First-principles data

DFT-PBEsol predicts that ordered Zr<sub>0.5</sub>Ti<sub>0.5</sub>Ge in Pmmn (at 6 GPa) has a density of states within about 0.2 eV of the Fermi level of 0.377 states/eV per atom.
DFT-PBEsol gives ordered In<sub>1.5</sub>Al<sub>0.5</sub>O<sub>3</sub> in R3 a lattice constant a of 5.337 Å, a lattice constant c of 14.07 Å, a density of 6.710 g/cm³, a mean distance to the nearest neighbour of 1.996 Å, a shortest distance from Al to its first shell of neighbours of 1.918 Å and a longest distance from Al to its first shell of neighbours of 1.981 Å.
DFT (LDA) predicts that AuCu in Amm2 has a density of states within about 0.2 eV of the Fermi level of 0.245 states/eV per atom and a mean Fermi velocity of 11.82 10⁵ m/s.
PET-OMAD-S (machine-learned potential) predicts that LiMg<sub>2</sub>Pt in Fm-3m ((001) biaxial strain, ε = +1%) (remark: without LO-TO splitting) has a highest zone-center phonon frequency of 356 cm⁻¹.
PBE+D3 gives CaMgGe in F-43m a lowest optical phonon at the zone centre (negative if imaginary) of 202.1 cm⁻¹.
SevenNet-0 (machine-learned potential) predicts that Y<sub>2</sub>ScAlO<sub>6</sub> in P4/mmm has a volume of 12 Å³ per atom.
DFT-PBEsol gives NiPt in P-6m2 (under uniaxial strain of +3.6% in the [0001] direction) a density of states within about 0.2 eV of the Fermi level of 1.789 states/eV per atom, a mean Fermi velocity of 2.530 10⁵ m/s, a spin polarisation near the Fermi level of -77.16 %, a largest spin moment on one atom of 0.852 μB and a uniaxial stress, positive in tension of 9.253 GPa. Experiment gives unstrained Ni0.5Pt0.5 (alloy, Fm-3m) an ordered moment of 0.28 μB (for Ni, magnetic diffuse neutron scattering).
PBE+D3(BJ) gives 1T-hafnium diselenide a shear modulus (Hill average) of 27.06 GPa, a Young's modulus (Hill average) of 65.16 GPa, an elastic constant C11 of 120.1 GPa, an elastic constant C12 of 23.51 GPa and an elastic constant C13 of 8.90 GPa.